First-principles data

When half-Heusler TiNiGe (F-43m, No. 216) is calculated with PW91, the ε(0) is 29.1.
When CaCd2P2 (P-3m1, No. 164) (+1.6% uniaxial strain along [11-20], other dimensions held) is calculated with DFT (PBEsol) (remark: doubtful), the ε(0) is 23.0.
When InGaAlP3 (P3m1, No. 156) (+4.5% shear strain between [0001] and [11-20]) is calculated with DFT (PBE) (remark: doubtful), the ε(0) is 12.8.
When beta-silicon nitride (at 9 GPa) is calculated with DFT (PBEsol), the ε(0) is 8.1. Measurements on Si3N4 (P63/m) at ambient pressure find a static permittivity of 7.9 (ceramic, hot-pressed, at 10 GHz).
When zinc-blende ZnS (F-43m, No. 216) (-1% biaxial strain in the (111) plane) is calculated with DFT (PBE), the ε(0) is 9.2. In the lab, unstrained ZnS (F-43m) shows a static permittivity of 8.9 (300 K, oscillator fit to infrared reflectivity).
We ran DFT (PBEsol) on aluminium tantalate (I41md, No. 109) and found that its ε(0) is 29.8.
We ran DFT (PBEsol) on SrCdF4 (R-3m, No. 166) (at 4 GPa) and found that its ε(0) is 7.2.
When HfSnSi2O8 (Immm, No. 71) is calculated with DFT (PBEsol), the ε(0) is 15.9.